{"compound": "alpha-CsCl", "system": "at 2 gigapascals", "method": "GW (G0W0@LDA)", "computed band gap [eV]": 7.74, "measured": "CsCl (Pm-3m) at ambient pressure: band gap = 8.3 eV"}
{"compound": "Ti3Cu2TeP6O24", "space_group": "R3", "system": "(0001) biaxial strain, ε = +1.5%", "method": "DFT-r2SCAN", "volume [A^3/atom]": 12.9}
{"compound": "rock-salt SrSe", "space_group": "Fm-3m", "system": "at 4 GPa", "method": "HSE06@PBE", "computed lowest direct bandgap [eV]": 3.638, "measured": "SrSe (Fm-3m) at ambient pressure: smallest direct gap = 4.47 eV (single crystal, optical spectra)"}
{"compound": "HfSnO4", "space_group": "Cmmm", "system": "-0.8% biaxial strain in the (010) plane", "method": "DFT-PBEsol", "computed lowest direct bandgap [eV]": 2.428}
{"compound": "MoVTaO8", "space_group": "P1", "system": "P1 ordering, 80% unlike pairs", "method": "DFT-r2SCAN", "volume [A^3/atom]": 13.3}
{"compound": "LuLaMgO4", "space_group": "I4mm", "method": "DFT-PBE", "formation energy [eV per atom]": -3.07}
{"compound": "ordered W0.5Mo0.5O3", "space_group": "P4/n", "system": "uniaxially strained by -0.75% along [100]", "method": "vdW-DF-cx", "remark": "doubtful: the result may have an error that comes from the set-up or the analysis", "electron effective mass m* [mₑ]": 0.25}
{"compound": "PtSnS2Se2", "space_group": "P3m1", "method": "r2SCAN+rVV10", "remark": "doubtful: it includes the strain energy of another functional's geometry", "formation energy [eV per atom]": -0.46}